Computed values

Formula  Symmetry  Case  measured  Theory  Remark  Result
Ti6NO  P-31c  -  -  DFT (PBEsol)  -  V/N 13.3 A^3/atom
chalcopyrite CuInTe₂  -  substitutional gallium on the copper site, substituted fraction x = 1/8  undoped CuInTe2 (I-42d): band gap 0.95 eV  HSE06 hybrid DFT  -  calculated largest energy gap near the Fermi level 0.403 eV; maximum site-projected spin moment 0.000 Bohr magnetons
CsHgBiF₆  P312, No. 149  neutral fluorine self-interstitial, 27-site supercell  -  PBE0  -  calculated largest energy gap near the Fermi level 3.176 eV; calculated occupied-unoccupied gap 2.140 eV; total spin moment per cell 1 Bohr magnetons; maximum site-projected spin moment 0.195 Bohr magnetons
BaAuZnIn  R3m, No. 160  (112̄0) surface plane, 4.5 Å thick film  -  HSE06 hybrid DFT  doubtful: the gap is so narrow that the bands may be crossed or inverted  calculated minimum direct energy gap 0.235 eV
Ti₂Ru₃RhAl₂  Pmm2, No. 25  substitutional tungsten on the ruthenium site (next to 2 Al, 2 Rh, 4 Ru and 6 Ti), substituted fraction x = 1/12  -  HSE06 hybrid DFT  doubtful: the cell isn't fully relaxed  electronic DOS in a window of about ±0.4 eV centered on the Fermi energy 0.349 states/eV per atom
Zr₂NbMo₃N₆  P312, No. 149  substitutional hafnium on the zirconium site (site 1 of 2), substituted fraction x = 1/6  -  TPSS  -  electronic DOS in a window of about ±0.4 eV centered on the Fermi energy 0.388 states/eV per atom
ScNiCu  Cmcm  (100) surface, 3.9 Å film  -  r2SCAN meta-GGA  -  surface energy σ 1.76 J/m2
LuTlPo₂  R3̄m, No. 166  (112̄0) surface plane, 6.6 Å thick film  -  WC  -  E_vac − E_CBM 3.67 eV
ferroelectric LiNbO₃  -  substitutional sulfur on the oxygen site, substituted fraction x = 1/24  undoped LiNbO3 (R3c): optical gap 3.78 eV (single crystal, indirect, non-reduced crystal, optical absorption)  r2SCAN+D3(BJ)  doubtful: the cell isn't fully relaxed  calculated largest energy gap near the Fermi level 2.430 eV; calculated occupied-unoccupied gap 2.430 eV
Y₂SeSTe  Imm2, No. 44  -  -  HSE12  -  calculated energy gap 2.67 eV
tetragonal CeC₂  I4/mmm, No. 139  -  volume 16.21 Å³/atom (diffraction)  r2SCAN+D4  -  V/N 14.8 A^3/atom
SnGe₄C  I4̄m2, No. 119  substitutional gallium on the germanium site (next to 2 Ge and 2 Sn), substituted fraction x = 1/20  -  HSE06 hybrid DFT  -  electronic DOS in a window of about ±0.4 eV centered on the Fermi energy 0.110 states/eV per atom
Au₃Ag₇Zn  P3, No. 143  -  -  DFT-LDA  doubtful  electronic DOS in a window of about ±0.4 eV centered on the Fermi energy 0.245 states/eV per atom
Ta₅Ga₂C₃  R3̄m, No. 166  -  -  optB86b-vdW  doubtful: it includes the strain energy of another functional's geometry  formation energy -0.60 eV atom⁻¹
rock-salt InSe  Fm3̄m, No. 225  substitutional lutetium on the indium site, substituted fraction x = 1/16  -  r2SCAN-L  doubtful: it includes the strain energy of another functional's geometry  substitutional energy -2.88 eV
BaGa₂Te₄  Cccm, No. 66  -  -  MACE-MPA-0 (machine-learned potential)  -  Debye temperature from elastic wave velocities 157.8 K
ZrTa₂WC₄  I4̄m2, No. 119  (100) surface plane, 11.2 Å thick film  -  r2SCAN meta-GGA  -  electronic DOS in a window of about ±0.2 eV centered on the Fermi energy 0.300 states/eV per atom
Fe₂Rh₈Zn₂SnPb₃  I4/mmm, No. 139  -  -  DFT (PBEsol)  -  formation energy -0.12 eV atom⁻¹
SrGeN₂  I4̄2d, No. 122  -  -  HSE06 hybrid DFT  -  lattice parameter along the a axis 5.621 Å; unit cell dimension c 7.247 Å; density 5.461 g/cm³; average nearest-neighbor distance ⟨dNN⟩ 2.049 Å; shortest interatomic distance 1.869 Å
Hf₂ZrNi  P4/mmm, No. 123  (110) surface plane, 8.9 Å thick film  -  r2SCAN meta-GGA  -  electronic DOS in a window of about ±0.2 eV centered on the Fermi energy 0.930 states/eV per atom
BaIrO₃  P6₃mc, No. 186  -  BaIrO3 (9R, C2/m): optical gap 0.15 eV (single crystal, approximate, gap opening below the 180 K magnetic transition)  DFT (PBEsol)  -  calculated energy gap 0.00 eV
CV2  Pbcn  (110) surface, 3.5 Å film  -  HSEsol  -  work function φ 3.53 eV
BiSbSTe2  Cm  -  -  PET-OMAD-S+D3(BJ) (machine-learned potential)  -  lowest zone-center optical phonon frequency (negative if imaginary) 44.35 cm^-1
Ba2Al7Ge  P-4m2  Sn substituting for Al (site 3 of 5), 1 in 28  -  HSE06 hybrid DFT  -  electronic DOS in a window of about ±0.4 eV centered on the Fermi energy 0.227 states/eV per atom
LaZnAl  Imm2, No. 44  (100) surface plane, 6.9 Å thick film  -  WC  -  electronic DOS in a window of about ±0.2 eV centered on the Fermi energy 0.838 states/eV per atom
BaPb3V2O8  Amm2  -  -  DFT (PBEsol)  -  total magnetic moment per atom 0.12 μB per atom
CaMg₈  I4/mmm, No. 139  substitutional lithium on the magnesium site (next to 1 Ca and 11 Mg), substituted fraction x = 1/24  -  HSE06 hybrid DFT  -  electronic DOS in a window of about ±0.4 eV centered on the Fermi energy 0.418 states/eV per atom
Si2Te  -  neutral Si vacancy (next to 4 Si) in a sheet, 24-atom cell  -  HSE06 hybrid DFT  -  calculated largest energy gap near the Fermi level 0.519 eV; calculated occupied-unoccupied gap 0.000 eV
Cd₂Hg₂S₃Se  Pm, No. 6  -  -  Stillinger-Weber (force field)  -  compression modulus 61 GPa
Ga₅AlP₄As₂  Cm, No. 8  (010) surface plane, 17.5 Å thick film  -  optB88-vdW  -  calculated minimum direct energy gap 1.332 eV
AuCu₂Zn  I4/mmm, No. 139  substitutional palladium on the gold site, substituted fraction x = 1/8  -  HSE06 hybrid DFT  -  electronic DOS in a window of about ±0.4 eV centered on the Fermi energy 0.234 states/eV per atom
K₆O₂Se  P3̄1m, No. 162  (112̄0) surface plane, 3.4 Å thick film  -  r2SCAN meta-GGA  -  ionisation energy 2.46 eV